Computed values

1. Na3SI in Pm-3m, started as R32: DFT-PBE crystal density 2.497 g/cm^3, ⟨dNN⟩ 2.887 Å, cell parameter a 5.332 Å, shortest Na nearest-neighbor distance 2.666 Å
2. BC8 carbon: DFT-r2SCAN mh* (harmonic average over directions) 0.452 m0; vs measured: C (diamond, Fd-3m): hole mass = 1.1 m_e (300 K)
3. FeBi2YO6 in R3, no. 146, on the lattice of LaBi2FeO6: rSCAN magnetic moment per atom 0.50 μB/atom
4. Eu2Cu3P4 in Ibam: PBE+U magnetic moment per atom 1.54 μB/atom
5. Ta2NbMoC2 in P3m1: PET-OMAD-S (machine-learned potential) GH 95.74 GPa, Hill-averaged Young's modulus 252.4 GPa, elastic stiffness constant C11 417.2 GPa, elastic stiffness constant C12 120.8 GPa, elastic stiffness constant C13 151.5 GPa, elastic stiffness constant C33 404.2 GPa
6. Mg2PBr in R3m: PBE+D3 GH 9.68 GPa, Hill-averaged Young's modulus 26.23 GPa, elastic stiffness constant C11 63.36 GPa, elastic stiffness constant C12 37.88 GPa, elastic stiffness constant C13 14.12 GPa
7. B4SbAs3 in P-43m, no. 215: PBE+D3 GH 112.4 GPa, Hill-averaged Young's modulus 256.5 GPa, elastic stiffness constant C11 238.7 GPa, elastic stiffness constant C12 59.19 GPa, elastic stiffness constant C44 130.7 GPa
8. AlGa2In3Sb6 in C2, no. 5: HSEsol calculated electronic band gap 0.59 eV
9. AlGaO3 in Pmn21, no. 31, +1% biaxial strain in the (001) plane: DFT-PBE calculated electronic band gap 2.26 eV; vs measured: AlGaO3 (alloy, R-3c): band gap = 6.45 eV (film, XPS energy-loss onset)
10. SnGe7Si4 in Cm, no. 8: revPBE (remark: doubtful: the gap is so narrow that the bands may be crossed or inverted) calculated minimum direct band gap 0.047 eV
11. SnS2, sheet: PET-OMat-S (machine-learned potential) lowest zone-center optical phonon frequency (negative if imaginary) 187.9 cm⁻¹
12. CoMn2K3F9 in P-1, no. 2: PBE+U maximum atom-resolved spin moment 4.650 Bohr magnetons
13. wurtzite gallium antimonide, on the lattice of AlSb: DFT-PBE (remark: doubtful) elastic stiffness constant C44 22.53 GPa, Poisson's ratio νH in the Hill approximation 0.257, polycrystalline longitudinal sound velocity 3.852 km s⁻¹, transverse wave speed cT in a polycrystalline solid 2.203 km s⁻¹, Debye temperature from elastic wave velocities 234.3 K; vs measured: unstrained GaSb (F-43m): longitudinal speed of sound = 4.26 km/s (298 K), transverse speed of sound = 2.52 km/s, Debye temperature = 266 K; unstrained GaSb (sphalerite, F-43m): Poisson's ratio = 0.3
14. CuAgO in Cmcm, no. 63: PET-OMat-S (machine-learned potential) V/N 14.1 Å³/atom
15. CdZnTe2 in R3m: PBE+D3 V/N 31.8 Å³/atom
16. NiPtCo in P3m1, no. 156: DFT-PBEsol crystal density 14.08 g/cm^3, ⟨dNN⟩ 2.484 Å, cell parameter a 2.622 Å, unit cell dimension c 6.194 Å, Pt-site bond length averaged over the 12 nearest neighbours 2.629 Å